Computed values

According to SCAN, orthorhombic HgPbSSe (Pmm2, orthorhombic) (at 3 GPa) has a DOS within ~0.2 eV of EF of 0.203 states/eV per atom and a mean magnitude of the group velocity on the Fermi surface of 8.144 10⁵ m/s.

At the optB86b-vdW level, cubic BiFeSrBaO₆ (F4̄3m, cubic) (at 6 GPa) (remark: not the ground state; doubtful) shows a DOS within ~0.2 eV of EF of 0.254 states/eV per atom and a spin polarization P close to the Fermi level of -81.70 %.

According to r2SCAN meta-GGA, trigonal Ni₂Ir₃CoSi₃ (P3m1, trigonal) has a DOS within ~0.2 eV of EF of 0.485 states/eV per atom, a spin polarization P close to the Fermi level of -21.03 % and a largest local magnetic moment (spin contribution) of 1.407 μ_B.

At the DFT (PBE) level, Nb3VCN3 (Pmm2) (-2% uniaxial strain along [010]) shows a DOS within ~0.2 eV of EF of 0.535 states/eV per atom, an energy relative to the unstrained structure of 8.075 meV per atom and a stress along the uniaxial loading direction (positive for tension) of -12.61 GPa.

According to revPBE, tetragonal Bi₂Ru₂Ba (I4/mmm, tetragonal) has a DOS within ~0.2 eV of EF of 0.410 states/eV per atom.

At the optB88-vdW level, FeCo4Ni (P3m1) (+1% biaxial strain in the (0001) plane, other dimensions held) shows a DOS within ~0.2 eV of EF of 0.960 states/eV per atom, a spin polarization P close to the Fermi level of -63.18 %, a largest local magnetic moment (spin contribution) of 2.431 μ_B, an energy relative to the unstrained structure of 3.049 meV per atom and an average in-plane stress (tensile positive) of 4.562 GPa.

At the GFN1-xTB (tight binding) level, Ge3Si2C3 (Pm) (+0.8% biaxial strain in the (100) plane) shows a DOS within ~0.2 eV of EF of 0.046 states/eV per atom, an energy relative to the unstrained structure of 1.117 meV per atom and an average in-plane stress (tensile positive) of 1.541 GPa.

At the vdW-DF-cx level, trigonal CrWTaC (P3̄m1, trigonal) (+2.4% uniaxial strain along [0001], other dimensions held) shows a DOS within ~0.2 eV of EF of 0.869 states/eV per atom.

At the DFT (PBE) level, tetragonal AlZr₂ (I4/mcm, tetragonal) shows a DOS within ~0.2 eV of EF of 1.135 states/eV per atom.

According to r2SCAN meta-GGA, rhombohedral Sn₂Co₃ (R3̄m, rhombohedral) (+3% biaxial strain in the (0001) plane) has a DOS within ~0.2 eV of EF of 0.672 states/eV per atom, a spin polarization P close to the Fermi level of -43.44 % and a largest local magnetic moment (spin contribution) of 1.521 μ_B.

According to RPBE, NbO2 (I41/amd) (-1.5% biaxial strain in the (001) plane) has a DOS within ~0.2 eV of EF of 0.240 states/eV per atom, an energy relative to the unstrained structure of 10.84 meV per atom and an average in-plane stress (tensile positive) of -10.35 GPa.

According to GFN1-xTB (tight binding), BC8 Ge (+3% biaxial strain in the (110) plane, other dimensions held) has a DOS within ~0.2 eV of EF of 0.186 states/eV per atom, an energy relative to the unstrained structure of 16.37 meV per atom and an average in-plane stress (tensile positive) of 3.382 GPa.

At the LAK level, orthorhombic GePb₃C₃Sn (Pmm2, orthorhombic) (-2.25% uniaxial strain along [100], other dimensions held) shows a DOS within ~0.2 eV of EF of 0.163 states/eV per atom.

At the DFT (PBEsol) level, monoclinic Sn₂PdAg₅ (Pm, monoclinic) shows a DOS within ~0.2 eV of EF of 0.304 states/eV per atom.

At the DFT (PBE) level, rock-salt CuO shows a DOS within ~0.2 eV of EF of 0.761 states/eV per atom, a mean magnitude of the group velocity on the Fermi surface of 4.533 10⁵ m/s, a GH of 34.42 GPa, an E_VRH of 97.03 GPa, a C11 of 205.4 GPa and a C12 of 164.9 GPa. Measurements on CuO (C2/c) find a shear modulus of 47 GPa (polycrystal, measured elastic data extrapolated to full density) and a Young's modulus of 125 GPa (polycrystal, measured elastic data extrapolated to full density).

At the DFT (PBE) level, monoclinic In₂Au₃Pd₂Si₃ (P2/m, monoclinic) shows a DOS within ~0.2 eV of EF of 0.294 states/eV per atom.

According to DFT-LDA, AlZr₂C MAX phase has a DOS within ~0.2 eV of EF of 0.338 states/eV per atom.

According to DFT (PBE), orthorhombic NbOTe (Pmn2₁, orthorhombic) has a DOS within ~0.2 eV of EF of 0.629 states/eV per atom.

According to DFT (PBEsol), tetragonal InZn₂Zr (P4/mmm, tetragonal) has a DOS within ~0.2 eV of EF of 0.343 states/eV per atom, a mean magnitude of the group velocity on the Fermi surface of 6.115 10⁵ m/s, a GH of 64.87 GPa, an E_VRH of 161.3 GPa, a C11 of 182.0 GPa and a C12 of 71.58 GPa.

According to optB88-vdW, tetragonal PdIrSr₂O₆ (I4/m, tetragonal) (on the lattice of Sr2IrNiO6) has a DOS within ~0.2 eV of EF of 0.514 states/eV per atom, a spin polarization P close to the Fermi level of -41.83 % and a largest local magnetic moment (spin contribution) of 0.838 μ_B.

According to r2SCAN meta-GGA, monoclinic MoW₄C₅ (Cm, monoclinic) (-1% uniaxial strain along [010]) has a DOS within ~0.2 eV of EF of 0.147 states/eV per atom, an energy relative to the unstrained structure of 2.128 meV per atom and a stress along the uniaxial loading direction (positive for tension) of -6.615 GPa.

At the DFT (PBEsol) level, monoclinic Pt₃PdSiGe₃ (Pm, monoclinic) (-1.6% biaxial strain in the (010) plane) shows a DOS within ~0.2 eV of EF of 0.238 states/eV per atom, an energy relative to the unstrained structure of 5.064 meV per atom and an average in-plane stress (tensile positive) of -3.186 GPa.

At the MS2 level, γ-AlTi (P4/mmm, tetragonal) shows a DOS within ~0.2 eV of EF of 0.811 states/eV per atom and a mean magnitude of the group velocity on the Fermi surface of 3.981 10⁵ m/s.

At the DFT-LDA level, Ni2B (I4/mcm) (+2% biaxial strain in the (110) plane, other dimensions held) shows a DOS within ~0.2 eV of EF of 0.640 states/eV per atom.